Computed values

Within SevenNet-0 (machine-learned potential), AgCoSb₂ in P3̄m1 is found to have a bulk modulus B of 95 GPa.

SrGaGe in P-6m2 was studied in r2SCAN (remark: doubtful: the k-mesh, or the interpolation on it, may be too coarse), where its unit-cell edge length a equals 4.269 Å, its length of lattice vector c equals 4.715 Å and its avg. distance from Ga to its 3 NNs equals 2.465 Å.

A neutral K vacancy in K2TiF6 in P-3m1 (27-atom cell) was studied in HSE06, where its theoretical widest band gap in the vicinity of the Fermi level equals 6.663 eV, its theoretical energy gap between occupied and unoccupied states equals 0.000 eV, its net spin magnetic moment per cell equals 1 Bohr magnetons and its largest local magnetic moment (spin contribution) equals 0.130 Bohr magnetons.

A neutral Te vacancy (3-fold site) in Ga2Te5 in I4/m (28-atom cell) was studied in r2SCAN, where its average outward displacement of the defect's nearest neighbors equals -0.331 Å and its displacement d_max of the most displaced host atom equals 0.422 Å.

Within PBEsol, Ge₃Pb in P3m1 is found to have a density of states N(E) averaged over approximately EF ± 0.2 eV of 0.162 states/eV per atom.

Within PBE+D3(BJ), Ge₂S₇SeSn₂ in P3m1 is found to have a V/N of 21.2 Å³/atom.

When Mg0.5Zn0.5O (alloy, P63mc) is measured, the band gap is 4.5 eV (film). Within mBJ, a Sb dopant on a Mg site (SbMg) in ordered Mg₀.₅Zn₀.₅O in R3̄m (in-plane biaxial strain of -1.6%, (0001) orientation (pseudocubic {111}), 1-in-7 substitution) is found to have a theoretical widest band gap in the vicinity of the Fermi level of 3.088 eV and a theoretical energy gap between occupied and unoccupied states of 0.000 eV.

Within PBE+rVV10L, AgF₄Na₃ in Pm3̄m (remark: doubtful) is found to have a hole effective mass (harmonic mean over directions) of 1.211 mₑ.

Experiment gives Al2O3 (phase not stated) an electron affinity of 1.35 eV. A (101̄1)-oriented surface of α-Al₂O₃ (4.0-Å-thick slab) was studied in HSE06@PBE, where its electron affinity (EA) equals 3.28 eV.

A Ge dopant on an Al site (GeAl) (site 5 of 5) in Al₅In₂P₇ in Cm (1-in-15 replacement) was studied in PBE, where its unit-cell edge length a equals 6.909 Å, its b-axis lattice constant equals 3.989 Å, its length of lattice vector c equals 22.91 Å, its doped-site bond distance d_avg, averaged over the 4 nearest neighbours equals 2.474 Å and its ΔV_atom/V_atom equals 0.440 %.

A Ga dopant on a Si site (GaSi) in β-O₇Si₂Y₂ (25% Ga substitution) was studied in PBE, where its unit-cell edge length a equals 6.900 Å, its b-axis lattice constant equals 9.218 Å, its length of lattice vector c equals 4.899 Å, its doped-site bond distance d_avg, averaged over the 4 nearest neighbours equals 1.841 Å and its ΔV_atom/V_atom equals 3.720 %.

Neutral Al on the Ir site (AlIr) (site 3 of 3) in Al₆CoIr₅ in Cmmm (supercell of 36 atoms) was studied in PBE, where its average outward displacement of the defect's nearest neighbors equals 0.053 Å and its displacement d_max of the most displaced host atom equals 0.063 Å.

A (010)-oriented surface of ordered Hf₀.₅Ti₀.₅Ge in Amm2 (7.6-Å-thick slab) was studied in PBEsol, where its workfunction equals 3.92 eV.

Neutral Sc on the Al site (ScAl) in AlInN₃Sc in P3m1 ((0001) biaxial strain ε = -1.5%, 24-atom cell, relative to the pure elements) was studied in PET-MAD-S 1.6+D3(BJ) (machine-learned potential), where its energy of formation equals -1.33 eV.

A sheet of PbS was studied in revTPSS, where its hole effective mass (harmonic mean over directions) equals 0.175 mₑ.

A (101̄0)-oriented surface of delta′-NNb (5.2-Å-thick slab) was studied in LDA (remark: doubtful: it includes the strain energy of another functional's geometry), where its surface energy σ equals 2.78 J m-2.

Within PBEsol, a Sb dopant on a Sn site (SbSn) in ordered Si₀.₅Ge₀.₂₅Sn₀.₂₅ in P6̄m2 (1-in-8 replacement) is found to have a density of states N(E) averaged over approximately EF ± 0.4 eV of 0.167 states/eV per atom.

ordered In₀.₅Ga₀.₅Sb in P1 was studied in r2SCAN+rVV10, where its theoretical energy gap between occupied and unoccupied states equals 0.138 eV.

When bulk SZn (2H, P63mc) is measured, the band gap is 3.91 eV (2 K, gap at Gamma). Within HSE06@PBE, a (112̄0)-oriented surface of wurtzite SZn (3.8-Å-thick slab) is found to have a theoretical smallest direct gap of 4.237 eV.

A freestanding sheet of As₄CrI₄Mo₂W was studied in optB88-vdW (remark: doubtful: it includes the strain energy of another functional's geometry), where its mixing enthalpy ΔH_mix with respect to WMoAs₂I₂ and CrMoAs₂I₂ in the same 2D structure equals 56.23 meV atom⁻¹.

Within LDA, Cl₃GeI₃Tl₂ in R3m is found to have a formation energy from the elements of -0.84 eV per atom.

HfSnS4 in Imma was studied in MACE-MPA-0 (machine-learned potential) (remark: without LO-TO splitting), where its ω_max(Γ) equals 325 cm⁻¹.

A Zn dopant on a Sc site (ZnSc) in O₄PSc in I4̄ (1-in-4 replacement) was studied in PET-OMat-S (machine-learned potential), where its substitutional energy equals 7.24 eV.

Within PBE, a (010)-oriented surface of PdSi₂Ti in Pmc2₁ (14.3-Å-thick slab) is found to have a workfunction of 4.65 eV.

A (001)-oriented surface of Co₂Fe₂Mn in Immm (12.3-Å-thick slab) was studied in MEAM (force field), where its surface energy σ equals 2.23 J m-2.

Within PBEsol+D3(BJ), a freestanding sheet of vulcanite (CuTe) (layer count 3) is found to have a workfunction of 4.41 eV.

GeHfO₈TiZr in Pmmm was studied in MACE-MPA-0 (machine-learned potential), where its θD from the mean sound velocity equals 583.8 K.

Within rSCAN, a freestanding sheet of MoReS₃Se in Pm (1 ML) is found to have a theoretical energy gap of 0.00 eV.

The (001) surface of Hf2Ag in I4/mmm (17.7 Å film) was studied in PBEsol, where its average nearest-neighbour interatomic distance equals 2.956 Å, its geometric slab thickness excluding atomic radii equals 15.55 Å and its separation of the closest pair of atoms equals 2.940 Å.

Within PET-OMat-S+D3(BJ) (machine-learned potential), a neutral W vacancy in WSe2 in P63/mmc (under -3% of biaxial strain in the (0001) plane, 24-atom cell, Se-rich) is found to have an energy of formation of 2.63 eV.

Within PBEsol, a (0001)-oriented surface of α-quartz GeO₂ in P3₂21 (7.6-Å-thick slab) is found to have an electron affinity (EA) of 5.56 eV.

A (112̄0)-oriented surface of NiSi₄Ti in R3̄m (5.5-Å-thick slab) was studied in PBEsol, where its density of states N(E) averaged over approximately EF ± 0.2 eV equals 0.591 states/eV per atom.